First-principles data

crystal, space group, system, theory, remark, result, experiment
N3Sc2Y, "Immm, orthorhombic", -, r2SCAN meta-GGA, -, atomic volume 12.6 A^3/atom, -
Pb2RuO4, I4/mmm, -, SevenNet-l3i5 (machine-learned potential), -, ΔEf -0.95 eV/atom, -
Sc2InGaS6, Cm, -1% biaxial strain in the (001) plane, DFT (PBEsol), doubtful, conduction-band effective mass 0.55 m0, -
Ge3P8Sn3, "R3, rhombohedral", -, DFT (PBE), without LO-TO splitting, top zone-centre optical mode 340 cm⁻¹, -
Ag2TaNbO6, R3, -, HSE06 hybrid DFT, -, theoretical Eg^dir 3.463 eV, -
SSeZn2, "P3m1, trigonal", "-4.5% equibiaxial strain in (0001), other strain components zero", PBE+D3, -, hole effective mass (harmonic mean over directions) 0.335 m0, -
HfZr2TiSe8, R3m, at 4 GPa, DFT (PBEsol), -, a 4.857 Å; c-axis lattice parameter 34.77 Å; theoretical density 7.299 g/cm3; nearest-neighbor distance averaged over all atoms 2.610 Å; distance from selenium to the closest atom in its first coordination shell 2.497 Å; d_max from Se to its first coordination shell 2.875 Å, -
C2NbTa, "Pmm2, orthorhombic", lattice parameters set to TaNbN2 values, DFT (PBEsol), -, nearest-neighbor distance averaged over all atoms 2.214 Å; average of the 6 shortest interatomic distances from the C site 2.217 Å, -
NbRu2Ti, "Fm-3m, cubic", -, DFT-LDA, -, avg. Fermi velocity vF 3.429 10⁵ m/s, -
AuGeLu, "P63mc, hexagonal", uniaxial [11-20] strain of +1.5%, MS2, -, theoretical bandgap 0.00 eV, -
P4Sn3, "P63/m, hexagonal", -, PET-MAD-S 1.6 (machine-learned potential), -, bulk modulus 48 GPa, -
AlAs2Ga3P2, "Cm, monoclinic", -, DFT (PBEsol), -, ΔEf -0.38 eV/atom, -
BiNiSc, "F-43m, cubic", lattice parameters set to ScNiSb values, HSE06 hybrid DFT, "doubtful: the run may have ended in a false, metastable or unconverged electronic or spin state", theoretical bandgap 0.22 eV, -
ReTiV, "Imma, orthorhombic", -, DFT (PBEsol), -, mean density of states in a window of roughly ±0.2 eV centred on EF 0.498 states/eV per atom, -
Sc2AlGaO6, R3, +3.6% biaxial strain in the (0001) plane, HSE06 hybrid DFT, -, theoretical bandgap 5.34 eV, -
Cs2K4Co2O5, P42/mnm, -, PBE+U, -, atomic volume 21.7 A^3/atom, -
GeRb2Se3, "C2/m, monoclinic", +1.5% (001) biaxial strain, DFT (PBE), -, theoretical bandgap 1.52 eV, -
GeSiSn2, "Pm, monoclinic", "uniaxial ε_[001] = -3%, ε⊥ = 0", DFT (PBE), -, nearest-neighbor distance averaged over all atoms 2.536 Å; distance from germanium to the closest atom in its first coordination shell 2.441 Å; d_max from Ge to its first coordination shell 2.711 Å, -
HfO8TiZr2, "Pm, monoclinic", -, DFT (PBEsol), -, atomic volume 19.7 A^3/atom, -
Al2HfO6Sr, "I-42m, tetragonal", -, HSE06@PBE, -, theoretical Eg^dir 5.057 eV, -
TaWGe4, Cmmm, -, PET-OMAD-S (machine-learned potential), -, lowest zone-center optical phonon frequency (negative if imaginary) 117.4 cm⁻¹, -
GeTi, "P63/mmc, hexagonal", initial space group P63/mmc, r2SCAN meta-GGA, -, ΔEf -0.23 eV/atom, -
Mg2HfZrO6, Fm-3m, -, SCAN, doubtful: it includes the strain energy of another functional's geometry, ΔEf -2.86 eV/atom, -
paraelectric CDP, -, uniaxial [001] strain of -1.5%, r2SCAN+D3(BJ), -, theoretical bandgap 6.00 eV, -
rock-salt yttrium monoselenide, -, -, r2SCAN meta-GGA, -, atomic volume 23.9 A^3/atom, volume 23.19 Å³/atom (diffraction)
α-aluminum oxide, "R-3c, rhombohedral", 3 GPa, DFT (PBEsol), without LO-TO splitting, top zone-centre optical mode 749 cm⁻¹, "Al2O3 (corundum, R-3c) at ambient pressure: highest zone-centre phonon 751 cm⁻¹ (ceramic, Raman backscattering)"
Ba3HfO9Ti2, "Pmm2, orthorhombic", "+2.4% equibiaxial strain in (100), other strain components zero", r2SCAN meta-GGA, doubtful, conduction-band effective mass 0.95 m0, -
cubic BaTiO3, Pm-3m, -, WC, -, theoretical bandgap 1.74 eV, "band gap 3.41 eV (thermal gap from high-temperature equilibrium conductivity (above 600 C), conductivity minimum vs PO2)"
Ga3In2P5, "C2, monoclinic", -, vdW-DF, -, ΔEf -0.35 eV/atom, -
Al3As3GaP, "Cm, monoclinic", uniaxial [010] strain of -0.8%, DFT (PBE), doubtful, conduction-band effective mass 0.26 m0, -
tantala (Ta2O5), "C2/m, monoclinic", -1.5% (001) biaxial strain, SevenNet-l3i5 (machine-learned potential), -, strain energy per atom 7.353 meV atom⁻¹; mean in-plane stress (negative in compression) -5.713 GPa, -
AlIn4N5, "R-3m, rhombohedral", -, MACE-MPA-0 (machine-learned potential), -, elastic stiffness c44 97.04 GPa; Hill-averaged Poisson ratio 0.278; polycrystalline longitudinal sound velocity 6.439 km s⁻¹; vt (polycrystal) 3.571 km s⁻¹; elastic Debye temperature θD 516.4 K, -